formula, space group, case, method, remark, result, measured
HfWTi2O8, Pm, "+1% biaxial strain in the (001) plane, other dimensions held", SevenNet-0 (machine-learned potential), -, "energy relative to the unstrained cell 3.054 meV/atom; mean in-plane stress, positive in tension 4.023 GPa", -
ordered AlP₀.₂₅As₀.₇₅, Cm, -, GGA-PBE, -, formation energy -0.52 eV/atom, -
beta-gallium(II) sulfide, -, under biaxial strain of -1.5% in the (0001) plane, PET-MAD-S 1.6+D3(BJ) (machine-learned potential), -, volume 20.9 Å³/atom, unstrained GaS (P63/mmc): volume = 21.57 Å³/atom (diffraction)
ordered ZnS₀.₅Se₀.₅, P3m1, under biaxial strain of +2% in the (0001) plane, r²SCAN, -, volume 21.8 Å³/atom, -
Cr3NiB6, Amm2, -, GGA-PBE, -, volume 7.8 Å³/atom, -
SnPb3Te4, Pm-3m, -, GGA-PBEsol, doubtful, shear modulus (Hill average) 28.40 GPa; Young's modulus (Hill average) 70.68 GPa; elastic constant C11 130.7 GPa; elastic constant C12 3.83 GPa; elastic constant C44 15.44 GPa; Poisson's ratio (Hill average) 0.245, -
tantalum nitride, P-6m2, constrained to the WN lattice, GGA-PBEsol, -, density of states within about 0.2 eV of the Fermi level 0.032 states/eV per atom; shear modulus (Hill average) 296.8 GPa; Young's modulus (Hill average) 731.2 GPa; elastic constant C11 827.8 GPa; elastic constant C12 293.5 GPa; elastic constant C13 223.3 GPa, "unstrained TaN (ε, P-62m): Young's modulus = 575.65 GPa (293 K)"
ferroelectric lithium tantalate, R3c, under biaxial strain of +1.2% in the (0001) plane, PET-OMat-S (machine-learned potential), -, "energy relative to the unstrained cell 1.955 meV/atom; mean in-plane stress, positive in tension 2.429 GPa", -
CrFeSeTe, P3m1, -, GGA-PBEsol, -, mean Fermi velocity 3.004 10⁵ m/s; largest spin moment on one atom 2.837 μB, -
strontium titanate, Amm2, "uniaxial [100] strain of +1.6%, laterally clamped", PET-MAD-S 1.6 (machine-learned potential), -, "energy relative to the unstrained cell 2.924 meV/atom; uniaxial stress, positive in tension 4.787 GPa", -
iridium oxide, P4₂/mnm, at p = 4 GPa, GGA-PBEsol, -, volume 10.5 Å³/atom, IrO2 (P42/mnm) at ambient pressure: volume = 10.68 Å³/atom (diffraction)
HfCoGa₅, P4/mmm, under biaxial strain of -0.5% in the (001) plane, optB88-vdW, -, volume 16.3 Å³/atom, -
InGaAlP3, P3m1, -, GGA-PBEsol, -, bulk modulus 78 GPa, -
Li₃SbNi₂O₆, C2/m, "C2/m site ordering, fraction of unlike pairs = 56%", SCAN, -, largest spin moment on one atom 1.657 μB, "Li3SbNi2O6 (C2/m): ordered moment = 1.62 μB (for Ni, low-temperature neutron powder diffraction)"
YRu₂VO₇, C2/c, -, PBE+U, -, formation energy -2.22 eV/atom, -
Ni₂Ge₃, P-3m1, -, revPBE, -, density of states within about 0.2 eV of the Fermi level 0.566 states/eV per atom, -
HgZn₂Sn₃P₆, P-4m2, under biaxial strain of +1% in the (110) plane, PW91, -, "energy relative to the unstrained cell 1.249 meV/atom; mean in-plane stress, positive in tension 0.825 GPa", -
ZrMnP, Pnma, -, GGA-PBE, -, magnetic moment 0.65 μB/atom, "net moment = 0.633 μB/atom (at 50 K, by magnetometry, on a single crystal)"
Zr₃MoC₄, C2/m, +4.5% axial strain in the [001] direction, r²SCAN, -, "density of states within about 0.2 eV of the Fermi level 0.361 states/eV per atom; energy relative to the unstrained cell 30.85 meV/atom; uniaxial stress, positive in tension 17.62 GPa", -
Zr₂Fe₂AsI, R3m, at p = 5 GPa, GW (G0W0 from PBE), -, computed smallest direct gap 0.514 eV, -
Pb₃HfZrTiO₉, P3m1, under biaxial strain of -1% in the (0001) plane, GLLB-SC, -, hole mass (harmonic mean over directions) 0.785 m_e, -
CdZnSi2O6, R3, +2% uniaxial strain along [1-100], GGA-PBEsol, -, lattice constant c 14.45 Å; density 5.550 g/cm³; mean distance to the nearest neighbour 1.843 Å; shortest distance from Cd to its first shell of neighbours 2.155 Å; longest distance from Cd to its first shell of neighbours 2.471 Å; mean transverse strain -0.578 %, -
SbB₅P₆, Amm2, -, GFN1-xTB (tight binding), -, density of states within about 0.4 eV of the Fermi level 0.235 states/eV per atom, -
In4PAs2Sb, I-42m, -, GGA-PBE, -, bulk modulus 47 GPa, -
ordered Cd₀.₅Zn₀.₅Te, P3m1, -0.75% axial strain in the [11-20] direction, bond-order (force field), -, volume 30.6 Å³/atom, -
Li₂AgP, P6₃/mmc, at p = 4.5 GPa, GGA-PBE, -, volume 14.6 Å³/atom, -
2H-WSe2, P63/mmc, at 6 GPa, LDA, -, computed smallest direct gap 1.722 eV, "WSe2 (P63/mmc) at ambient pressure: smallest direct gap = 1.62 eV (300 K, piezoreflectance)"
ordered Cd₀.₅Hg₀.₅Te, R3m, -0.5% axial strain in the [1-100] direction, PET-OMat-S (machine-learned potential), -, "energy relative to the unstrained cell 0.107 meV/atom; uniaxial stress, positive in tension -0.187 GPa", -
CsCdAs₃O₆, R3, -, GGA-PBEsol, -, density 4.296 g/cm³; mean distance to the nearest neighbour 1.907 Å; lattice constant a 9.737 Å; lattice constant c 7.995 Å; mean distance from the As site to its 2 nearest neighbours 1.765 Å, -
21R-SiC, R3m, -, AM05, -, volume 10.4 Å³/atom, SiC (P3m1): volume = 10.34 Å³/atom (diffraction)
Ru₄Ge₃C, R3, -, r²SCAN, doubtful: it includes the strain energy of another functional's geometry, formation energy 0.06 eV/atom, -
Ga5As3Sb2, R3m, -, PET-OMat-S (machine-learned potential), -, volume 26.3 Å³/atom, -